Calculations on tetragonal Al₅P₂As₃ (I4̄m2, #119) with r²SCAN+D3(BJ)-ATM yield a calculated band gap of 1.77 eV.

Calculations on SnPb3 (Pm-3m) with DFT (PBEsol) yield a calculated band gap of 0.00 eV.

Calculations on monoclinic LaCN₂Br (P2₁/m, #11) with r2SCAN meta-GGA yield a mean atomic volume of 17.0 Å3/atom.

Calculations on tetragonal intermetallic MgAg₂Cu (I4/mmm, #139) ((110) in-plane biaxial strain of +2.4%) with DFT (PBEsol) (remark: doubtful) yield a strain energy of 8.560 meV atom⁻¹.

With SevenNet-0 (machine-learned potential), we obtain for monoclinic sodium bismuth indium selenide (Na₂BiInSe₄) (P2/m, #10) an enthalpy of formation of -0.77 eV/atom.

Calculations on rhombohedral yttrium zirconium arsenide (YZrAs₂) (R3̄m, #166) (in the YZrP₂ lattice) with r2SCAN meta-GGA yield an average DOS within approximately ±0.2 eV of the Fermi level of 0.378 states/eV per atom and a mean Fermi velocity ⟨v_F⟩ of 6.441 10⁵ m/s.

With DFT-LDA, we obtain for tetragonal calcium nickel zinc silicide (CaNiZnSi₂) (I4̄m2, #119) a mean atomic volume of 15.4 Å3/atom.

Calculations on zinc-blende AlAs (F-43m) (-3% uniaxial strain along [110]) with r2SCAN meta-GGA yield a strain energy of 7.997 meV atom⁻¹ and a uniaxial stress σ (positive in tension) of -3.781 GPa.

In the lab, Mg2GeO4 (Pnma) shows a longitudinal speed of sound of 7.4 km/s (polycrystal, 98.3% dense, 293 K, ultrasonic). In the lab, Mg2GeO4 (spinel, Fd-3m) shows a shear modulus of 110 GPa (single crystal, 298 K). With DFT (PBEsol), we obtain for orthorhombic Mg₂GeO₄ (Fddd, #70) a direction-averaged hole mass m_h (harmonic mean) of 1.473 m₀, a G_VRH of 53.03 GPa, a Young's modulus (Voigt–Reuss–Hill average) of 138.1 GPa, a Poisson's ratio (Hill) of 0.302 and a polycrystalline P-wave velocity of 6.883 km s⁻¹.

With SOGGA, we obtain for trigonal CoBaAsO₆ (P312, #149) a G_VRH of 44.92 GPa, a Young's modulus (Voigt–Reuss–Hill average) of 118.6 GPa, a second-order elastic constant C11 of 218.0 GPa, a second-order elastic constant C12 of 101.7 GPa, a second-order elastic constant C13 of 64.00 GPa and a second-order elastic constant C33 of 137.7 GPa.

With HSE06+D3(BJ), we obtain for trigonal tantalum hafnium molybdenum sulfide (TaHfMoS₆) (P3m1, #156) an average DOS within approximately ±0.2 eV of the Fermi level of 0.216 states/eV per atom.

Calculations on tetragonal intermetallic Mg₃Ti₂Ru (P4/mmm, #123) with TM yield an average DOS within approximately ±0.2 eV of the Fermi level of 1.020 states/eV per atom.